{"compound": "BiV4O8(AsO4)3", "space_group": "No. 81", "method": "r2SCAN+rVV10", "cell volume per atom [Å³ per atom]": 12}
{"compound": "Au2GaGe3As", "space_group": "No. 42", "method": "r2SCAN", "cell volume per atom [Å³ per atom]": 21}
{"compound": "Ni9Pt", "space_group": "No. 139", "method": "r2SCAN", "cell volume per atom [Å³ per atom]": 12}
{"compound": "CsLa2Te3", "space_group": "No. 194", "method": "r2SCAN+rVV10", "cell volume per atom [Å³ per atom]": 39}
{"compound": "Cs2TeF6", "space_group": "No. 225", "method": "r2SCAN", "cell volume per atom [Å³ per atom]": 22}
{"compound": "Ti14V8SiCH3Se42", "space_group": "R3", "method": "r2SCAN+rVV10", "cell volume per atom [Å³ per atom]": 22}
{"compound": "Li2Ni3O2F4", "space_group": "No. 12", "method": "r2SCAN+U", "cell volume per atom [Å³ per atom]": 10}
{"compound": "bixbyite In2O3", "space_group": "No. 206", "method": "r2SCAN+U", "cell volume per atom [Å³ per atom]": 13, "measured": "volume 12.94 Å³/atom (diffraction)"}
{"compound": "WAs2O7", "space_group": "No. 14", "method": "r2SCAN", "cell volume per atom [Å³ per atom]": 14}
{"compound": "LiSi3CN3", "space_group": "No. 36", "method": "HSE06", "cell volume per atom [Å³ per atom]": 10}
{"compound": "SiO2", "space_group": "No. 221", "method": "r2SCAN", "cell volume per atom [Å³ per atom]": 23, "measured": "SiO2 (P3221): volume 12.56 Å³/atom (diffraction)"}
{"compound": "AgZn2GaS4", "space_group": "I-42m", "method": "HSE06", "cell volume per atom [Å³ per atom]": 21}
{"compound": "Ba2BiAlSeS4", "space_group": "Pnma", "method": "r2SCAN+rVV10", "cell volume per atom [Å³ per atom]": 28}
{"compound": "Ti3Ge2N2", "space_group": "No. 194", "method": "r2SCAN", "cell volume per atom [Å³ per atom]": 13}
{"compound": "MnFe2Al3", "space_group": "Pmmm", "method": "r2SCAN", "cell volume per atom [Å³ per atom]": 13}
{"compound": "NaHf4Cu2Si4As2Se2Cl", "space_group": "No. 139", "method": "r2SCAN+rVV10", "cell volume per atom [Å³ per atom]": 18}
{"compound": "Rb2BeSiTe2Se2", "space_group": "C2/c", "method": "r2SCAN+rVV10", "cell volume per atom [Å³ per atom]": 31}
{"compound": "MgVRuIr", "space_group": "No. 51", "method": "r2SCAN", "cell volume per atom [Å³ per atom]": 14}
{"compound": "TaW8Sb15O48", "space_group": "No. 1", "method": "r2SCANh", "cell volume per atom [Å³ per atom]": 14}
{"compound": "SrNb2Se4", "space_group": "No. 57", "method": "r2SCAN+rVV10", "cell volume per atom [Å³ per atom]": 24}
{"compound": "Sc3Ga5O12", "space_group": "Ia-3d", "method": "r2SCAN", "cell volume per atom [Å³ per atom]": 11}
{"compound": "MgNiIn4Al4F30", "space_group": "P-1", "method": "r2SCAN+rVV10", "cell volume per atom [Å³ per atom]": 12}
{"compound": "La2RuPdGe2", "space_group": "No. 115", "method": "r2SCAN", "cell volume per atom [Å³ per atom]": 22}
{"compound": "Li3CuO2", "space_group": "No. 72", "method": "r2SCAN", "cell volume per atom [Å³ per atom]": 9}